First-principles data

tetragonal scheelite BiVO4 [I41/a]
functional: HSE06, corrected for spin-orbit coupling
theoretical band gap: 3.20 eV

ZnSc2S4 thiospinel
functional: PBE
theoretical band gap: 0.57 eV
experimental value: band gap = 2.07 eV (powder, diffuse reflectance)

SiB6 [Pm-3m]
functional: r2SCANh
theoretical band gap: 0.51 eV
experimental value: SiB6 (Pnnm): band gap = 0.5 eV (approximate)

erlichmanite (OsS2)
functional: r2SCANh
theoretical band gap: 0.87 eV
experimental value: optical gap = 2.0 eV (298 K)

delta-Er2S3, at the r2SCAN geometry
functional: PBE0
remark: 4f levels left out
theoretical band gap: 3.00 eV
experimental value: band gap = 2.58 eV (monoclinic, single crystal)

rocksalt KBr, r2SCAN+rVV10 optimized structure
functional: r2SCANh
theoretical band gap: 5.78 eV
experimental value: band gap = 7.4 eV

Na2Ta4O11 [R-3c]
functional: PBEsol
theoretical band gap: 3.54 eV
experimental value: band gap = 4.1 eV (powder, UV-vis diffuse reflectance)

YbB6 [Pm-3m]
functional: RPBE
theoretical band gap: 0.00 eV
experimental value: band gap = 0.32 eV (cubic hexaboride (CsCl-type arrangement), single crystal, 30 K, ARPES with K-dosing and non-parabolic dispersion fits)

antifluorite Li2O, at the r2SCAN geometry
functional: LC-ωPBE
theoretical band gap: 11.95 eV
experimental value: band gap = 8.0 eV

FeSiO3 [Pbca]
functional: r2SCAN0
theoretical band gap: 4.32 eV

CdIn2S4 [Fd-3m], at the r2SCAN geometry
functional: G₀W₀@r2SCAN
theoretical band gap: 2.34 eV
experimental value: band gap = 2.28 eV (spinel, 300 K, indirect, allowed, optical)

CsSCN [Pnma]
functional: vdW-DF-cx
theoretical band gap: 4.29 eV

orthorhombic GeS [Pnma], on the r2SCAN+rVV10 structure
functional: HLE17
theoretical band gap: 1.74 eV
experimental value: band gap = 1.6 eV

B1 BaO, at the r2SCAN geometry
functional: HSE06
theoretical band gap: 3.32 eV
experimental value: band gap = 4.0 eV (rocksalt)

KGaSnSe4 [I222], r2SCAN+rVV10 optimized structure
functional: LC-ωPBE
theoretical band gap: 7.37 eV
experimental value: KGaSnSe4 (γ, cubic, Pa-3): band gap = 2.1 eV

chlorargyrite (AgCl)
functional: B3LYP
theoretical band gap: 2.73 eV
experimental value: band gap = 3.2 eV (rock-salt, 300 K, indirect)

huanzalaite (MgWO4)
functional: AM05
theoretical band gap: 3.39 eV
experimental value: optical gap = 4.17 eV (at an unstated temperature, by ultraviolet–visible spectroscopy, on a sample made by solid-state reaction)

La3CuGeSe7 [P6_3], r2SCAN+rVV10 optimized structure
functional: HSE06
theoretical band gap: 2.16 eV
experimental value: band gap = 2.0 eV (hexagonal, approximate value)

cubic Cu3N
functional: B3LYP
theoretical band gap: 1.71 eV
experimental value: optical gap = 1.92 eV (anti-ReO3, UV-vis absorption)

rutile-type ZnF2
functional: r2SCANh
theoretical band gap: 5.55 eV
experimental value: band gap = 7.0 eV

La4FeSb2S10 [Pbcm]
functional: LDA
theoretical band gap: 0.00 eV
experimental value: La4FeSb2S10 (phase not stated): optical gap = 1.0 eV

orthorhombic CsPbBr3 [Pnma], on the r2SCAN+rVV10 structure
functional: G₀W₀@HSE06
theoretical band gap: 3.79 eV

NaBaP3O9 [P2_12_12_1], at the r2SCAN geometry
functional: G₀W₀@HSE06
theoretical band gap: 9.69 eV

KDP-type NH6AsO4
functional: r2SCANh
theoretical band gap: 6.07 eV

CsTbCdSe3 [Cmcm]
functional: HSEsol
remark: 4f levels left out
theoretical band gap: 3.02 eV
experimental value: band gap = 2.6 eV (single crystal, (001) face)

AlOCl [Pmmn]
functional: optB88-vdW
theoretical band gap: 5.66 eV

Li2WO3(TeO3) [P21/c], on the r2SCAN structure
functional: HSE06 with spin-orbit coupling
theoretical band gap: 4.80 eV

NaAsS2 [P2_1/c]
functional: PBE0
theoretical band gap: 2.69 eV
experimental value: band gap = 2.23 eV

defect chalcopyrite ZnIn2Te4, r2SCAN+rVV10 optimized structure
functional: r2SCAN0
theoretical band gap: 2.60 eV
experimental value: band gap = 1.4 eV (indirect, photoconductivity)

rocksalt NaBr [Fm-3m], r2SCAN+rVV10 optimized structure
functional: G₀W₀@r2SCAN, plus r2SCAN's shift by spin-orbit coupling
theoretical band gap: 7.14 eV
experimental value: band gap = 7.1 eV

PrB6 [Pm-3m]
functional: PBE0
remark: 4f levels left out
theoretical band gap: 0.00 eV

cubic InAs [F-43m]
functional: r2SCANh
theoretical band gap: 0.53 eV
experimental value: band gap = 0.36 eV (zinc blende)